Calculated properties

crystal & symmetry & system & method & remark & result & observed \\
\hline
NaNiInF6 & P321 & - & PBE+U & - & lattice constant a 9.323 Å; lattice constant c 4.786 Å & - \\
TiCrN2 & R-3m & pressure: 6 GPa & DFT-PBEsol & - & density of states within about 0.2 eV of the Fermi level 0.321 states/eV per atom; mean Fermi velocity 4.875 10⁵ m/s; spin polarisation near the Fermi level -30.98 %; largest spin moment on one atom 2.141 μB & - \\
SnSi5Ge6 & Cm & -0.5% uniaxial strain along [010] & DFT-PBEsol & doubtful: the gap is so narrow that the bands may be inverted & mean electron effective mass 0.27 electron masses & - \\
HfZr2TiO8 & Pm & ε_[100] = +2.4%, uniaxial & DFT-PBE & - & volume 20.3 Å³ per atom & - \\
Ag3Cu3Sn2 & R-3m & - & PET-OMat-S (machine-learned potential) & - & formation energy 0.07 eV per atom & - \\
CSi3 & R3m & -1.2% biaxial strain in the (0001) plane & DFT-PBE & - & volume 14.6 Å³ per atom & - \\
Ba2ZrTiO6 & P4mm & - & HSE03 & - & theoretical band gap 3.79 eV & Ba2ZrTiO6 (alloy, Pm-3m): band gap = 3.3 eV (diffuse reflectance) \\
SrTiO3 & P4/mbm & - & DFT-PBE & - & volume 12.2 Å³ per atom & SrTiO3 (Pm-3m): volume = 11.91 Å³/atom (diffraction) \\
InAlN2 & Pmc2_1 & - & HSE06@PBE & - & theoretical smallest direct gap 2.336 eV & Al0.5In0.5N (alloy, wurtzite, P63mc): optical gap = 2.56 eV (film, sputtered on sapphire, degenerate n-type 10^20-10^21 cm-3, Burstein-Moss shifted) \\
AuCuSn2 & P-3m1 & +1.5% strain along the [1-100] axis, no transverse cell relaxation & DFT-PBE & doubtful: the k-mesh, or the interpolation on it, may be too coarse & density of states within about 0.2 eV of the Fermi level 0.344 states/eV per atom; mean Fermi velocity 10.94 10⁵ m/s & - \\
LaLuAl2O6 & Imm2 & - & DFT-PBE & - & mean electron effective mass 0.91 electron masses & - \\
FeIr & R-3m & (0001) plane strained biaxially by -1.5% & DFT-PBEsol & - & lattice constant a 2.611 Å; lattice constant c 12.71 Å; density 16.47 g/cm³; mean distance to the nearest neighbour 2.600 Å; shortest distance from Fe to its first shell of neighbours 2.600 Å; longest distance from Fe to its first shell of neighbours 2.611 Å & - \\